First-principles data

formula & space group & case & measured & functional & remark & result \\
\hline
rutile-type CoF$_{2}$ & - & - & ordered moment = 2.57 μB (for Co, at a low temperature) & DFT (r2SCAN) & - & maximum spin magnetic moment on a single atom 2.592 μB \\
WCr$_{3}$O$_{8}$ & Pm, no. 6 & - & - & DFT (r2SCAN) & doubtful: it includes the strain energy of another functional's geometry & formation enthalpy -2.2 eV atom⁻¹ \\
B2 PtAl & Pm$\bar{3}$m, no. 221 & biaxially strained by +0.75% in the (001) plane & - & MEAM (force field) & - & lowest optical phonon frequency at Γ (imaginary shown as negative) 348.2 cm-1 \\
Sn2Ge3Si3 & Cm & - & - & optB88-vdW & doubtful: it includes the strain energy of another functional's geometry & formation enthalpy 0.1 eV atom⁻¹ \\
WP2 & Cmc21 & -0.5% biaxial strain in the (100) plane & - & DFT (PBE) & - & maximum first-shell P–neighbour separation r$_{max}$ 2.162 Å; strain component in the direction normal to (100) 0.321 % \\
RhNiAl2 & P4/mmm & -2.4% biaxial strain in the (001) plane & - & PET-OMat-S (machine-learned potential) & without LO-TO splitting & highest optical phonon frequency at Γ 371 cm-1 \\
Sc$_{2}$GeSnO$_{7}$ & Cm, no. 8 & - & - & rigid-ion Morse (force field) & doubtful: it relaxed to a cell whose proportions differ from the given one's by over 8% & lowest optical phonon frequency at Γ (imaginary shown as negative) -71.34 cm-1 \\
wurtzite ZnS & P63mc & +2.4% biaxial strain in the (0001) plane, other dimensions held & - & DFT (PBE) & - & mean nearest-neighbor separation 2.386 Å; shortest Zn–X distance (X in the first shell) 2.386 Å; maximum first-shell Zn–neighbour separation r$_{max}$ 2.400 Å \\